DFT results

LaTi<sub>2</sub>Ga<sub>2</sub> in #139, on the lattice of LaSc2Ga2 by rVV10 -> DOS near E<sub>F</sub> (about ±0.2 eV) 1.073 states/eV per atom, spin polarisation in the vicinity of the Fermi level 16.05 %, largest local magnetic moment (spin contribution) 0.725 μ_B
CaFe2SiP in I4mm by vdW-DF-cx -> heat of formation -0.7 eV per atom
TaRu<sub>3</sub>Al<sub>2</sub> in #123 by r²SCAN+SOC -> DOS near E<sub>F</sub> (about ±0.4 eV) 0.376 states/eV per atom
AgPN<sub>2</sub> in #122, at 8 GPa by HSE -> calculated E<sub>g</sub> (direct) 4.378 eV
Ga3AlP3Sb in R3m by GAM -> lowest q = 0 optical phonon frequency ν<sub>opt</sub> (minus sign if imaginary) 49.17 cm-1
LaFeMnSi<sub>2</sub> in #119 by HSE -> calculated E<sub>gap</sub> 0.0 eV
N<sub>2</sub>S<sub>3</sub>O<sub>2</sub> in #15 by PET-OMat-S+D3(BJ) (machine-learned potential) (remark: doubtful: it relaxed to a cell whose proportions differ from the given one's by over 8%) -> lowest q = 0 optical phonon frequency ν<sub>opt</sub> (minus sign if imaginary) 50.57 cm-1
MgAgP in #129 by r²SCAN -> volume 18 Å^3/atom
ScTeBr in #12 by HSE06+D3(BJ) -> heat of formation -1.6 eV per atom
zinc silicon arsenide (ZnSiAs<sub>2</sub>) in #160 by HSE -> volume 22 Å^3/atom
BeCd<sub>3</sub>ZnTe<sub>5</sub> in #160 by GGA-PBEsol -> lowest q = 0 optical phonon frequency ν<sub>opt</sub> (minus sign if imaginary) 22.61 cm-1
ZnCdSn<sub>2</sub>P<sub>3</sub>As in #1, +2% biaxial strain in the (001) plane by GGA-PBEsol (remark: without LO-TO splitting) -> highest Γ-point phonon frequency 330 cm-1
AgH3N3C3O3Cl in R3m by r²SCAN (remark: without LO-TO splitting) -> highest Γ-point phonon frequency 3335 cm-1
NaAlPH in #186, at 7.5 GPa by AM05 -> average electronic part of the relative permittivity 6.204, long-wavelength refractive index n<sub>∞</sub> averaged over polarisation directions 2.491, linear birefringence (e-ray index minus o-ray index) -0.376
YZnAsO in P4/nmm by GW (G0W0@HSE06) -> calculated E<sub>gap</sub> 2.0 eV; vs expt.: band gap = 1.9 eV (optical)
KAsS<sub>2</sub> in #164 by GGA-PBEsol -> polycrystalline transverse sound velocity 2.982 km s⁻¹, Debye temperature from elastic constants 349.0 K
Ca<sub>3</sub>Al<sub>4</sub>Zn<sub>2</sub> in #189, on the lattice of Ca3Al4Sn2 by r²SCAN -> average nearest-neighbour interatomic distance 2.956 Å, average Zn-site bond length (9 nearest neighbors) 3.073 Å
Tl<sub>2</sub>SiSe<sub>3</sub> in #2 by HSE -> largest Si–ligand distance in the first coordination shell 2.322 Å
TaWRu<sub>4</sub>Rh<sub>2</sub> in #123 by BEEF-vdW -> DOS near E<sub>F</sub> (about ±0.2 eV) 0.904 states/eV per atom
MgCdS2 in Cm by r²SCAN -> volume 24 Å^3/atom
HfTiLi in P4/nmm by optB88-vdW -> DOS near E<sub>F</sub> (about ±0.2 eV) 1.039 states/eV per atom
tantalum(V) nitride (Ta<sub>3</sub>N<sub>5</sub>) in #63, +1.5% biaxial strain in the (010) plane by PET-OMAD-S (machine-learned potential) -> lattice thermal conductivity (κ<sub>xx</sub> + κ<sub>yy</sub> + κ<sub>zz</sub>)/3 at 300 K 9.895 W/(m·K), mean κ<sub>lat</sub> of the monoisotopic crystal at T = 300 K 9.896 W/(m·K)
Rb<sub>2</sub>TeBr<sub>4</sub>I<sub>2</sub> in #87 by HISS -> lowest q = 0 optical phonon frequency ν<sub>opt</sub> (minus sign if imaginary) 22.22 cm-1
Al6N5P in P31m, +2.4% biaxial strain in the (0001) plane by GGA-PBEsol -> volume 12 Å^3/atom
VMn2Ga in P4/mmm by LDA (remark: doubtful: the result may owe much to the strain of another method's geometry) -> net spin moment 0.6 μB per atom; vs expt.: VMn2Ga (L2_1, Fm-3m): saturation moment per atom = 0.415 μB
CuAg in #191, on the lattice of CuIn by r²SCAN -> lowest q = 0 optical phonon frequency ν<sub>opt</sub> (minus sign if imaginary) -35.35 cm-1
Ca<sub>2</sub>NbO<sub>4</sub> in #139 by GGA-PBEsol -> volume 13 Å^3/atom
Hg<sub>3</sub>PbSe<sub>4</sub> in #215 by PET-OMAD-S (machine-learned potential) -> heat of formation -0.2 eV per atom
hexagonal cadmium telluride by r²SCAN+D3(BJ) -> volume 34 Å^3/atom; vs expt.: CdTe (F-43m): volume = 34.01 Å³/atom (diffraction)
Ti<sub>6</sub>Al<sub>3</sub>CN<sub>2</sub> in #12, on the lattice of Hf6Al3CN2 by HSE -> DOS near E<sub>F</sub> (about ±0.4 eV) 0.483 states/eV per atom
Ba<sub>2</sub>SrSc in #99 by r²SCAN -> DOS near E<sub>F</sub> (about ±0.2 eV) 1.461 states/eV per atom, Fermi velocity averaged over the Fermi surface 1.958 10⁵ m/s, direction-averaged Drude plasma frequency 1.902 eV, ω<sub>p</sub> (basal plane) 1.977 eV, intraband plasma frequency ω<sub>p</sub> (E ∥ c) 1.742 eV, directionally averaged resistivity–mean free path product 32.24 10⁻¹⁶ Ω m²
Ca<sub>2</sub>RuIrGaSi in #25, +4.5% shear strain between [010] and [100] by r²SCAN (remark: without LO-TO splitting) -> highest Γ-point phonon frequency 361 cm-1